Cu₆STe₅ [#25] ((001)-plane biaxial strain: +0.5%) was studied in r2SCAN meta-GGA, where its theoretical band gap equals 0.0 eV.

Within vdW-DF-cx, ordered ZrS₁.₅Se₀.₅ [#156] is found to have a theoretical band gap of 0.5 eV.

CuAu-ordered Ga₀.₅Al₀.₅N ((110)-plane biaxial strain: -0.5%) was studied in PBE+D3, where its theoretical band gap equals 2.7 eV.

NiAs-type molybdenum mononitride [#194] (uniaxially strained by +2.4% along [0001], zero transverse strain) was studied in DFT (PBE), where its theoretical band gap equals 0.0 eV. Experimentally, unstrained MoN (hexagonal, ordered, P63mc) has a band gap of 0 eV (a metal, no gap).

Within GW (G0W0@PBE), layered hexagonal aluminum nitride [#194] is found to have a theoretical band gap of 4.8 eV. As measured, AlN (wurtzite, P63mc) has a band gap of 6.28 eV (300 K).

AlLuLa₂O₆ [#123] was studied in DFT (PBEsol), where its theoretical band gap equals 1.2 eV.

Within optB86b-vdW, Co₂Sc₃Ge₃ [#63] ((001)-plane biaxial strain: +2%) is found to have a theoretical band gap of 0.0 eV.

Pb₂SnCa [#123] was studied in r2SCAN meta-GGA, where its theoretical band gap equals 0.0 eV.

ScPbO₃ [#221] was studied in DFT (PBEsol), where its theoretical band gap equals 0.0 eV.

ordered Si₀.₅Sn₀.₅ [#225] was studied in RPBE, where its theoretical band gap equals 0.0 eV.

Within DFT (PBE), cubic BaSnO3 [Pm-3m] is found to have a theoretical band gap of 0.9 eV. Experimentally, BaSnO3 (Pm-3m) has a band gap of 3.1 eV (perovskite).

Within PBE+D4, Ga₃AsSb₂ [#156] (+3% biaxial (0001) strain at constant perpendicular cell length) is found to have a theoretical band gap of 0.0 eV.

AlGaInSb₃ [#44] ((100)-plane biaxial strain: -1%) was studied in DFT (PBEsol), where its theoretical band gap equals 0.2 eV.

AlInO₃ [#146] was studied in DFT (PBE), where its theoretical band gap equals 2.5 eV.

PdPt₃Si₄ [#6] was studied in WC, where its theoretical band gap equals 0.0 eV.

In₂ScBN₄ [#156] was studied in GW (G0W0@PBEsol), where its theoretical band gap equals 1.3 eV.

NaMoCs₂F₆ [#225] (+2.4% biaxial (111) strain at constant perpendicular cell length) was studied in HSE06@PBE, where its theoretical band gap equals 4.0 eV.

ordered Mg₀.₅Hg₀.₅WO₄ [#3] was studied in HSE06@PBE, where its theoretical band gap equals 4.1 eV.

Within PBEsol0, Sc₂Ge₂Te₅ [#164] (uniaxial [11̄00] strain of +1%) is found to have a theoretical band gap of 1.7 eV.

Within LDA (VWN), Ta3Ir3Ge2Si [P-6] is found to have a theoretical band gap of 0.0 eV.

BaSrHf2O6 [P4/mmm] was studied in PBE0, where its theoretical band gap equals 5.9 eV.

Within HSE06@PBE, AlBN₂ [#38] (4 GPa) is found to have a theoretical band gap of 3.9 eV.

Within DFT (PBE), BiAu₂ [#194] is found to have a theoretical band gap of 0.0 eV. In experiments on BiAu2 (Fd-3m), the band gap is 0 eV (a metal, no gap).

VZrSe₄ [#7] ((001)-plane biaxial strain: -0.8%) was studied in DFT-LDA, where its theoretical band gap equals 0.0 eV.